Calculated properties

Sr2OCl2 (space group Ibam); DFT-r2SCAN; incompressibility 39 GPa
ZrN (space group P63/mmc); DFT-r2SCAN; phonon-limited resistivity at 300 K along the most conductive direction (r2SCAN) 18.28 micro-ohm cm; r2SCAN electrical resistivity anisotropy ratio (max/min) 2.56; electrical resistivity due to phonon scattering at 77 K, calculated with Ziman's formula and the r2SCAN functional 2.08 micro-ohm cm; phonon-limited (1/ρ)(dρ/dT) at T = 300 K from r2SCAN 0.459 % per K; Drude momentum relaxation time at T = 300 K calculated with r²SCAN 29.4 fs; plasma energy ħω_p (r2SCAN) 2.33 eV [experiment: ZrN (Fm-3m): plasma energy 8.08 eV (film, Drude-Lorentz fit to a published dielectric function)]
Y₃HfInAlSi₄ (space group Pm); Meep, on r²SCAN; wire grid polarizer contrast ratio at 365 nm 35.1 dB; TM transmittance of the wire-grid polarizer at 365 nm 66 %
AlGe (space group Pmma); DFT-r2SCAN; calculated density 4.19 g/cm3; formation energy with respect to competing phases 84 meV/atom; cohesive energy per atom 3.65 eV/atom; D(EF) 0.25 per eV per atom
Bi₃InTe₄ (space group Pm); r²SCAN+rVV10; V/N 33.9 Å3/atom
La₂BiO₂ (space group Cmcm), temperature: 300, bands: hse06, doping: 20; Boltzmann transport at a constant relaxation time (r²SCAN's bands fitted to HSE06's, with spin-orbit coupling); thermopower at 300 K for electron doping of 10²⁰ cm⁻³ within the constant scattering time approximation -7 μV/K; electron m*_cond at n = 10²⁰ cm⁻³ and 300 K 0.38 mₑ; n-type Nv*K* at 300 K and a carrier density of 10²⁰ cm⁻³ 9.6; Seebeck coefficient at 300 K and a hole concentration of 10²⁰ cm⁻³ in the constant relaxation time approximation 123 μV/K; inertial (conductivity) effective mass at 300 K with 10²⁰ holes/cm³ 0.14 mₑ; Nv*K* for holes (p = 10²⁰ cm⁻³, T = 300 K) 36.0
ScGa₂RhO₆ (space group R3̄m); DFT-r2SCAN; magnetization M 0.00 μB/atom
Na2CaSiS4 (space group P21212); DFT-HSE06; calculated smallest direct gap 4.02 eV; calculated density 2.30 g/cm3; formation energy with respect to competing phases 32 meV/atom
PaOs₃B (space group Pm3̄m); Meep, on r²SCAN+rVV10; wire grid polarizer contrast ratio at 365 nm 51.9 dB; TM transmittance of the wire-grid polarizer at 365 nm 55 %
Tc4GeSi (space group P4/mmm); isotropic Eliashberg theory in r²SCAN; Tc (iso. Eliashberg, r2SCAN) 1.2 K
beryllium aluminum silicate (space group P6/mcc); DFT-r2SCAN; incompressibility 186 GPa [experiment: bulk modulus 181 GPa (beryl, 298 K, adiabatic, isotropic average)]
Ra₈Hg₄Sn₃Bi (space group P4/mmm); r²SCAN with the coupling to phonons; γ (r2SCAN) 30.15 mJ/(mol K²)
Mo3Fe2CuN (space group Fd-3m); DFT-r2SCAN (remark: the magnetic order is undecided); largest atomic magnetic moment 2.94 μB; magnetization 0.81 T; absolute value of the spin polarization at EF 16 %; energy of the lowest non-ferromagnetic order relative to the ferromagnetic state 2 meV per magnetic atom
Ag2ZnO2 (space group P21/c); AMSET without the carriers' screening of phonons (r²SCAN's bands fitted to HSE06's, with spin-orbit coupling); μe (AMSET, 900 K) 15 cm²/Vs; AMSET-calculated power factor (PF) at 900 K, maximised over electron concentration 6.7 μW/(cm K²); AMSET-predicted Seebeck coefficient α at 900 K for 10¹⁹ cm⁻³ electron doping -359 μV/K; peak n-type ZT at 900 K with an assumed lattice thermal conductivity 0.42; AMSET-calculated n-type mobility at 900 K along the axis with the second-highest mobility 14 cm²/Vs; Fröhlich scattering rate for electrons in the pristine material at 900 K 206.4 per ps
Sr₂BiI (space group Fd3̄m); DFT-HSE06; calculated smallest direct gap 1.48 eV
Ag₂Sc₃AsTe₄ (space group R3̄m); r²SCAN+rVV10; degree of cancellation of the positive thermal expansivity contribution by negative-γ phonon modes at T = 300 K (r2SCAN meta-GGA) 0.00 %; isentropic pressure derivative of temperature (∂T/∂p)_S at 300 K (vdW-corrected r2SCAN) 9.5 K/GPa